[DFT (PBEsol)] chalcopyrite zinc germanium arsenide, -3% uniaxial strain along [100], other dimensions held (remark: without LO-TO splitting): highest-frequency Γ mode without LO–TO splitting = 278 1/cm [measured: unstrained ZnGeAs2 (I-42d): highest zone-centre phonon = 276 cm⁻¹ (room-temperature micro-Raman)]
[rev-vdW-DF2] BN [P-6m2], at 3 GPa (remark: without LO-TO splitting): highest-frequency Γ mode without LO–TO splitting = 1367 1/cm [measured: BN (hexagonal layered (h-BN), P63/mmc) at ambient pressure: highest zone-centre phonon = 1365 cm⁻¹ (powder, Raman spectroscopy)]